DFT results

According to r²SCAN, hexagonal HfZr5N6 in P-6m2, #187 (biaxial ε∥ = +2%, (10-10) plane) has an electronic density of states near the Fermi level (within about 0.4 eV) of 0.285 states/eV per atom, an energy difference ΔE with respect to the unstrained lattice of 16.30 meV/atom and an average in-plane stress (σxx + σyy)/2 (tensile > 0) of 10.69 GPa.
According to revPBE+D3(BJ), monoclinic In2GaSb2As in Cm, #8 (remark: doubtful: the pseudopotential, basis or grid may have caused an error; without LO-TO splitting) has an ω_max(Γ) of 255 cm⁻¹.
At the PBE level, monoclinic Ag2CuIn3Sn2 in Pm, #6 shows a shortest Ag–neighbor distance in the first coordination shell of 2.814 Å and a largest Ag–ligand distance in the first coordination shell of 3.284 Å.
According to SevenNet-l3i5 (machine-learned potential), Li2SrTa2O7 in I4/mmm has a volume per atom of 12.3 A^3/atom. Experimentally, it has a volume of 11.83 Å³/atom (diffraction).
At the SevenNet-0 (machine-learned potential) level, trigonal LaYAl2O6 in P-3m1, #164 shows a volume per atom of 12.9 A^3/atom.
According to MACE-MPA-0+D3(BJ) (machine-learned potential), rhombohedral YSc2InN4 in R3m, #160 has an elastic modulus C44 of 116.4 GPa, a Poisson's ratio (Voigt–Reuss–Hill average) of 0.226, a longitudinal acoustic velocity (polycrystalline average) of 7.704 km/s, a polycrystalline shear wave velocity of 4.585 km/s and a Debye temperature from elastic wave velocities of 653.5 K.
At the PBE level, SnSi4C5 in P3m1 (+1.5% biaxial strain in the (11-20) plane) shows a lattice constant a of 3.225 Å, a c of 13.34 Å, a mass density of 4.064 g/cm3, a mean distance to the closest neighbouring atom of 1.929 Å, a shortest Sn–neighbor distance in the first coordination shell of 2.082 Å and a largest Sn–ligand distance in the first coordination shell of 2.251 Å.
At the PET-OMAD-S (machine-learned potential) level, trigonal Sn2C in P-3m1, #164 shows a volume per atom of 22.2 A^3/atom.
At the PBEsol level, a 2D sheet of BiSbTe3 (+2% equibiaxial in-plane strain) (remark: without LO-TO splitting) shows an ω_max(Γ) of 162 cm⁻¹.
According to PBEsol, ZB indium arsenide (+1% uniaxial strain parallel to [001]) has a volume per atom of 28.3 A^3/atom. When unstrained InAs (F-43m) is measured, the volume is 27.79 Å³/atom (diffraction).
According to r²SCAN+D3(BJ), monoclinic In4GaAlP6 in Cm, #8 (under +2.25% shear between [001] and [010]) has an energy difference ΔE with respect to the unstrained lattice of 0.980 meV/atom and a shearing stress (τ) of 0.593 GPa.
According to PBEsol, WC-type tantalum nitride (+1% (0001) biaxial strain, out-of-plane dimension fixed) has a wavenumber of the lowest-lying optical phonon at the Brillouin zone centre (negative if imaginary) of 516.5 cm⁻¹.